Within WC, TiMoSi<sub>2</sub> (Pmm2, #25) is found to have a density of states within about 0.2 eV of the Fermi level of 0.470 states/eV per atom and a mean Fermi velocity of 5.118 10⁵ m/s. Within GGA-PBE, BiAlN2 (P4/mmm) is found to have a volume of 13.6 Å³ per atom. V<sub>3</sub>Ir (Pm-3n, #223) (fixed Ti<sub>3</sub>Ir cell) was studied in GGA-PBE, where its mean distance to the nearest neighbour equals 2.582 Å and its mean distance from the V site to its 14 nearest neighbours equals 2.915 Å. Within r²SCAN, Y2Sc5GaN8 (P4/mmm) is found to have an electron effective mass of 0.27 electron masses. Within GGA-PBEsol, Bi2RuFeO6 (R3) (+1% biaxial strain in the (0001) plane) is found to have a volume of 12.1 Å³ per atom. Within GGA-PBE, PtSn<sub>4</sub> (Ccce, #68) is found to have a density of states within about 0.2 eV of the Fermi level of 0.343 states/eV per atom. B2 MgAg (Pm-3m) (at 8 GPa) was studied in PBE+D3, where its density of states within about 0.2 eV of the Fermi level equals 0.261 states/eV per atom and its mean Fermi velocity equals 13.82 10⁵ m/s. La<sub>2</sub>ScAlO<sub>6</sub> (P4/mmm, #123) was studied in HSE, where its computed smallest direct gap equals 4.364 eV. Within DFT-LDA, ordered Zr<sub>0.5</sub>Ti<sub>0.5</sub>N (P-6m2, #187) is found to have a computed band gap of 0.00 eV. Within GGA-PBEsol, MoN (molybdenum mononitride) (P6<sub>3</sub>/mmc, #194) ((0001) plane strained biaxially by +0.8%) is found to have a lattice constant a of 2.855 Å, a lattice constant c of 11.25 Å, a density of 9.200 g/cm³, a mean distance to the nearest neighbour of 2.152 Å, a shortest distance from N to its first shell of neighbours of 2.138 Å and a longest distance from N to its first shell of neighbours of 2.195 Å. Experiment gives unstrained MoN (hexagonal) a density of 9.2 g/cm³ (298 K). erniggliite (Tl<sub>2</sub>As<sub>2</sub>SnS<sub>6</sub>) ((0001) plane strained biaxially by +2.4%) was studied in r²SCAN, where its computed band gap equals 0.99 eV. In experiments on unstrained Tl2As2SnS6 (P-3), the optical gap is 1.68 eV (at an unstated temperature, by diffuse reflectance). Within PET-MAD-S 1.6 (machine-learned potential), rock-salt strontium monosulfide (uniaxial strain ∥ [001]: +3%) is found to have an energy relative to the unstrained cell of 7.746 meV/atom and a uniaxial stress, positive in tension of 2.810 GPa. Within GGA-PBE, Ge<sub>5</sub>C<sub>3</sub> (Amm2, #38) (at p = 10 GPa) is found to have a computed band gap of 0.00 eV. MnCoPd3Ni3 (P-4m2) (+0.5% biaxial strain in the (001) plane) was studied in GGA-PBEsol, where its density of states within about 0.2 eV of the Fermi level equals 1.091 states/eV per atom, its spin polarisation near the Fermi level equals -68.69 %, its largest spin moment on one atom equals 3.489 μB, its energy relative to the unstrained cell equals 0.484 meV/atom and its mean in-plane stress, positive in tension equals 1.258 GPa. Within PET-MAD-S 1.6 (machine-learned potential), a 2D slab of TaSe<sub>2</sub> (tantalum(IV) selenide) (+2% in-plane uniaxial strain perpendicular to the shortest lattice vector, other dimensions fixed) (remark: without LO-TO splitting) is found to have a highest zone-center phonon of 261 cm⁻¹. AgCu2Sb (R-3m) (at 4.5 GPa) was studied in GGA-PBEsol, where its density of states within about 0.2 eV of the Fermi level equals 0.323 states/eV per atom.